We ran DFT-r2SCAN on NaFeB2O5 (P-1) and found that its site magnetic moment (max.) is 3.92 μB, its magnetization is 0.00 T and its energy gain of the FM state over the most stable alternative spin configuration is -27 meV per magnetic atom.
We ran r2SCAN+rVV10 on PrC12Br2 (#69) and found that its mass per unit volume is 3.47 g cm⁻³, its energy relative to competing phases is 55 meV/atom and its DOS at EF is 0.10 per eV per atom.
When ZnInGaP4H4 (Pc) is calculated with DFT-HSE06, the heat of formation is -0.23 eV per atom.
We ran DFT-r2SCAN on the (112) surface of In2NiLu (#63) (no spin) and found that its WF is 4.13 eV.
We ran HSE06+D3 on AlLuTeS2 (#164) and found that its total magnetic moment per atom is 0.00 μB per atom.
When Au4Mg2Eu (#139) is calculated with DFT-r2SCAN, the G is 31 GPa and the tensile modulus is 82 GPa.
When Au5Os4Re5Hf12 (#65) is calculated with DFT-r2SCAN, the G is 96 GPa and the tensile modulus is 249 GPa.
We ran DFT-r2SCAN on the (102) surface of Ni5B3 (#140) (no spin) and found that its WF is 5.11 eV.
We ran r2SCAN+U on BaMgNi3O8 (R-3m) and found that its K0 is 95 GPa.
When Ti7B12Sb2 (#187) is calculated with DFT-r2SCAN, the total magnetic moment per atom is 0.00 μB per atom.
When Y3SiO5N (Cmc21) is calculated with DFT-HSE06, the calculated minimum direct band gap is 4.84 eV and the calculated electronic band gap Eg with SOC included is 4.81 eV.
When In8Hg6PbTe20 (#82) is calculated with DFT-HSE06, the calculated band gap Eg is 0.59 eV.
When Ag4In3 (I4/mmm) is calculated with DFT-r2SCAN, the total magnetic moment per atom is 0.00 μB per atom.
We ran DFT-r2SCAN on NaBC (#194) and found that its K0 is 143 GPa.
We ran DFT-r2SCAN on MgBaSi (#129) and found that its average volume per atom is 28.4 Å3/atom. In experiments on MgBaSi (P4/nmm), the volume is 27.88 Å³/atom (diffraction).
When Ti3C2Bi (P63/mmc) is calculated with DFT-r2SCAN, the G is 75 GPa and the tensile modulus is 192 GPa.
We ran DFT-r2SCAN on CrMoN2 (P63/mmc) and found that its total magnetic moment per atom is 0.00 μB per atom.
When Pt10As3Te17 (#2) is calculated with DFT-r2SCAN, the tensile modulus is 72 GPa.
We ran DFT-r2SCAN on CdZn2Be2S5 (C2) and found that its total magnetic moment per atom is 0.00 μB per atom.
We ran DFT-HSE06 on PdKRbTeO5 (#11) and found that its calculated band gap Eg is 3.45 eV.
We ran DFT-r2SCAN on the (131) surface of Al3W2Si (#20) and found that its surface energy γ is 2.15 J/m2.
When the (10-13) surface of WTa2C3 (#164) is calculated with DFT-r2SCAN, the surface energy γ is 1.80 J/m2.
We ran DFT-r2SCAN on Sr4Sb6O19 (#141) and found that its heat of formation is -2.11 eV per atom.
We ran DFT-r2SCAN on Au3Ag2Ti4C3 (#194) and found that its mass per unit volume is 10.22 g cm⁻³, its energy relative to competing phases is 9 meV/atom, its E_coh is 5.40 eV per atom and its DOS at EF is 0.31 per eV per atom.
When C15 Co2Hf (#227) is calculated with DFT-r2SCAN, the G is 90 GPa and the tensile modulus is 232 GPa.
We ran DFT-HSE06 on Sn2Ba3Te6 (#167) and found that its heat of formation is -1.21 eV per atom.
We ran DFT-HSE06 on Ba2TcO5 (Pnma) and found that its calculated band gap Eg is 1.45 eV.
We ran DFT-r2SCAN on Fe3YGe2 (#191) and found that its site magnetic moment (max.) is 2.51 μB, its magnetization is 0.00 T, its abs(P(EF)) is 0.00 % and its energy gain of the FM state over the most stable alternative spin configuration is -66.8 meV per magnetic atom.
When Ir2La2BaH12Te (#12) is calculated with DFT-r2SCAN, the G is 34 GPa and the tensile modulus is 83 GPa.
When GaCsTe2 (#15) is calculated with DFT-r2SCAN, the heat of formation is -0.88 eV per atom.
When Hg3Os4Zr6 (#139) (compare: mixture) is calculated with RPBE against the same mixture relaxed again, the energy above the competing-phase mixture (RPBE) is 38 meV/atom.
When NaBaPd (Pnma) is calculated with DFT-r2SCAN, the heat of formation is -0.32 eV per atom.